Calculations on BeCdGeS₄ in I4̄, tetragonal with SCAN0 yield a calculated band gap of 4.35 eV.

Calculations on zincblende BeS (under uniaxial strain of +2% in the [001] direction) with M06-SX yield a calculated band gap of 4.09 eV. Experimentally, unstrained BeS (F-43m) has a band gap of 5.5 eV.

Calculations on bcc Nb (under uniaxial strain of +1.5% in the [001] direction) with BLYP yield a calculated band gap of 0.00 eV. Measurements on unstrained Nb (Im-3m) find a band gap of 0 eV (a metal, no gap).

Calculations on Na₃PS₃ in R3m, rhombohedral with DD-r²SCANH yield a calculated band gap of 4.21 eV.

With QSGW, we obtain for BeZn₃S₃Te in P3m1, trigonal a calculated band gap of 2.08 eV.

With PBEsol, we obtain for PdPb2 in I4/mcm a calculated band gap of 0.00 eV. As measured, it has a band gap of 0 eV (C16, a metal, no gap).

Calculations on CsCl-type BeTi with LDA yield a calculated band gap of 0.00 eV.

Calculations on Cs2CaCd2Se4 in C2/m (-1% biaxial strain in the (010) plane) with r²SCAN yield a calculated band gap of 2.02 eV.

Calculations on InGaAl2Sb2As2 in Cm (+3.6% uniaxial strain along [010]) with HSE06 yield a calculated band gap of 0.95 eV.

Calculations on LaYO₃ in R3̄, rhombohedral with B3PW91 yield a calculated band gap of 5.83 eV.

With HSE06, we obtain for AgPd2Sn in P4mm a calculated band gap of 0.00 eV.

With HSE06, we obtain for Fe₃AlSi₂ in P4/mmm, tetragonal a calculated band gap of 0.00 eV.

Calculations on CsRbSn₂O₃ in R3̄m, rhombohedral (at a pressure of 4.5 GPa) with DD-r²SCANH yield a calculated band gap of 1.94 eV.

With vdW-DF, we obtain for Pb₄CdSTe₄ in R3̄m, rhombohedral a calculated band gap of 0.52 eV.

Calculations on InTe in Cm with HSE06+D3 yield a calculated band gap of 1.02 eV. Experimentally, InTe (tetragonal TlSe-type, I4/mcm) has a band gap of 0.4 eV (77 K, scanning tunnelling spectroscopy).

With HSE06, we obtain for Al5PAs2Sb2 in Imm2 a calculated band gap of 1.63 eV.

Calculations on GaO in Immm with WC yield a calculated band gap of 1.63 eV.

With HSEsol, we obtain for LiO8 in C2 (-2.4% biaxial strain in the (001) plane) a calculated band gap of 0.00 eV.

With M05-2X, we obtain for MgSc2GeO6 in P-3m1 a calculated band gap of 3.95 eV.

With HSEsol, we obtain for AlSb in P6₃/mmc, hexagonal (-2% equibiaxial strain in (0001)) a calculated band gap of 0.00 eV. When unstrained AlSb (sphalerite, F-43m) is measured, the band gap is 1.58 eV (300 K, indirect).

Calculations on Mg2Hg2SSe3 in P3m1 with HSE06 yield a calculated band gap of 1.03 eV.

Calculations on Zr₆PdSb in Pm3̄, cubic (at the lattice parameters of Ti₆PdSb) with PBEsol yield a calculated band gap of 0.00 eV.

Calculations on Ga₃BP₄ in Amm2, orthorhombic with HISS yield a calculated band gap of 1.92 eV.

With r²SCAN, we obtain for Hf5Ta in P-62m a calculated band gap of 0.00 eV.

With DD-RSH-CAM, we obtain for HfPt₂S₂Se₄ in Cm, monoclinic a calculated band gap of 1.20 eV.

Calculations on SbI₃Br₂Cl₆ in P1̄, triclinic (at a pressure of 4.5 GPa) with r²SCAN+D3(BJ) yield a calculated band gap of 1.13 eV.

Calculations on Mg₂SiSe₄ in I4̄2m, tetragonal with AM05 yield a calculated band gap of 2.68 eV.

Calculations on Au2Cu in C2/m with r²SCAN yield a calculated band gap of 0.00 eV.

Calculations on Co₂AlSi₂ in P3̄m1, trigonal (+2% equibiaxial strain in (0001)) with HSE06 yield a calculated band gap of 0.00 eV.

Calculations on Cs₃RbTe₂ in P4̄m2, tetragonal ((001) biaxial strain, ε∥ = +1.5%, ε⊥ = 0) with DD-RSH-CAM+SOC yield a calculated band gap of 3.42 eV.

Calculations on Ag₂HgGeS₃Te in Cm, monoclinic (-1.5% equibiaxial strain in (001)) with revTPSS (remark: doubtful: the gap is so narrow that the bands may be crossed or inverted) yield a calculated band gap of 0.06 eV.

Calculations on MgNb2O6 in C2/m (on the lattice of MgV2O6) with WC yield a calculated band gap of 3.83 eV. Experimentally, unstrained MgNb2O6 (Pbcn) has an optical gap of 4.2 eV (single crystal, 15 K, optical absorption edge).